Simulation summary

hybrid DFT (HSE06) run on Zn2PtAg in P4/mmm finished: ΔH_f = -0.40 eV atom⁻¹
DFT (r2SCAN) run on ordered Mg0.25Zn0.75O in Cmmm, -1.6% uniaxial deformation along [100] finished: a-axis lattice constant = 5.923 angstrom, b-axis lattice constant = 8.585 angstrom, cell length c = 3.019 angstrom, mass per unit volume = 6.153 g cm⁻³, average nearest-neighbour interatomic distance = 2.111 angstrom, shortest O nearest-neighbour distance = 2.098 angstrom
rMGGAC run on RbKBr2F2 in Cmcm, (100) biaxial strain, ε = +3% finished: computed E_g^dir = 2.832 eV
DFT (LDA) run on LaSc2Ga3 in P4/mmm finished: density of states within about 0.4 eV of the Fermi energy = 0.609 states/eV per atom
PBEsol on HSE06 bands+SOC run on TeS2 (tellurium disulfide) in C2, (100) biaxial strain, ε = +3.6% finished: spherically averaged electron mobility μ_n (300 K) = 150.0 cm²/Vs, average in-plane electron mobility at room temperature (strain plane) = 167.2 cm²/Vs, μ_n (300 K, normal to strain plane) = 115.7 cm²/Vs, 300 K hole mobility μ_p, avg. over crystal directions = 65.69 cm²/Vs, in-plane averaged hole mobility μ_h (strained plane, T = 300 K) = 82.98 cm²/Vs, p-type carrier mobility at room temperature, perpendicular to the plane of applied strain = 31.09 cm²/Vs
DFT (r2SCAN) run on VTaP2 in P-3m1 (remark: without LO-TO splitting) finished: highest Γ-point phonon frequency = 415 cm^-1
hybrid DFT (HSE06) run on HfZrLiAg in P4mm (remark: doubtful) finished: ⟨v_F⟩ = 4.987 10⁵ m/s
PBEsol+SOC run on M'-type gadolinium orthotantalate, strained +3% in shear between [010] and [100] finished: net magnetization = 1.16 μ_B/atom; vs observed: unstrained GdTaO4 (C2/c): saturation moment per atom 1.147 μB (powder, saturating magnetisation at 2 K and 9 T)
rev-vdW-DF2 run on Hf3Se2 in I4/mmm finished: ΔH_f = -0.98 eV atom⁻¹
r2SCAN+D3(BJ) run on ZrSe2Br2 in C2/m, (001) biaxial strain, ε = -1.2% finished: computed electronic band gap = 1.40 eV
DFT-PBEsol run on MgTiCu2Ga2 in P-3m1 finished: electron-phonon resistivity at 300 K = 13.2 μΩ·cm
DFT (r2SCAN) run on CoNi2Ga3 in P4/mmm finished: volume = 11.8 Å3/atom